Within PW91, an atomically thin sheet of CrNbSe₄ (-1.2% in-plane biaxial strain) (remark: doubtful: the cell's symmetry or starting geometry may have kept it from a lower structure) is found to have a net moment of 0.42 μB per atom. NdIr₃B₂ (P6/mmm) was studied in DFT (LDA), where its net moment equals 0.55 μB per atom. ZnMnTe₂ (Pmmm) ((010) in-plane biaxial strain of +2.25%, no out-of-plane cell relaxation) was studied in DFT-PBEsol, where its net moment equals 0.00 μB per atom. Within DFT (LDA), an atomically thin sheet of Cr₄S₃OBr₄ is found to have a net moment of 1.00 μB per atom. Ba2SbVO6 (P4/mmm) was studied in hybrid DFT (HSE06), where its net moment equals 0.18 μB per atom. CoFe (R-3m) was studied in DFT-PBEsol (remark: doubtful), where its net moment equals 1.88 μB per atom. In experiments on CoFe (Pm-3m), the saturation moment per atom is 2.5 μB (0 K). GdNiSb (F-43m) was studied in DFT-PBE, where its net moment equals 2.33 μB per atom. Within PBE+U, Mn2BiSb2O7 (Cmc21) is found to have a net moment of 0.00 μB per atom. MnCuB₈ (C2/m) (pressurized to 6 GPa) was studied in DFT-PBE, where its net moment equals 0.05 μB per atom. Within DFT-PBE, terbium(III) nitride (Fm-3m) (uniaxial [111] strain of +0.8%) is found to have a net moment of 3.03 μB per atom. In the lab, unstrained TbN (Fm-3m) shows a saturation moment per atom of 3.15 μB (0 K). Within DFT-PBE, ScNi₄As₂ (P4₂/mnm) is found to have a net moment of 0.00 μB per atom. NaCrSe₂ (R-3m) (under +1.5% shear between [0001] and [1-100]) was studied in SCAN, where its net moment equals 0.75 μB per atom. In experiments on unstrained NaCrSe2 (R-3m), the saturation moment per atom is 0.75 μB (single crystal, in a saturating field, 2 K, SQUID magnetometry). Within DFT-PBEsol, Fe5CuSe6 (R-3) (+1.5% biaxial strain in the (0001) plane, other dimensions held) is found to have a net moment of 0.98 μB per atom. VSnS₃Se (P3m1) was studied in DFT-PBE, where its net moment equals 0.17 μB per atom. Within DFT-PBEsol, Sr₂MnAlO₆ (P4/mmm) (in the unit cell of Sr₂MnFeO₆) is found to have a net moment of 0.23 μB per atom. Within DFT-PBEsol, CsCl-type GdCd (Pm-3m) is found to have a net moment of 3.79 μB per atom. Within DFT-PBEsol, ZnMnO₂ (P4mm) is found to have a net moment of 0.94 μB per atom. V₂WMoTe₈ (P3m1) ((0001)-plane biaxial strain: -0.5%) was studied in DFT-PBE, where its net moment equals 0.15 μB per atom. FePtPd₂ (Fm-3m) (pressurized to 8 GPa) was studied in WC, where its net moment equals 0.94 μB per atom. Within PBE+U, Sr₃RhCrO₆ (R-3c) is found to have a net moment of 0.00 μB per atom. CoMnCTe (Pmn2₁) was studied in optB86b-vdW, where its net moment equals 0.55 μB per atom. Within DFT-PBE, Cu₂ZnSiO₄ (P-3m1) is found to have a net moment of 0.04 μB per atom. Within DFT (LDA), cesium manganese triiodide (P6₃/mmc) ((0001) in-plane biaxial strain of +3%, no out-of-plane cell relaxation) is found to have a net moment of 0.00 μB per atom. Mn₂Co₂PdNi₃ (Pmm2) was studied in WC, where its net moment equals 1.28 μB per atom.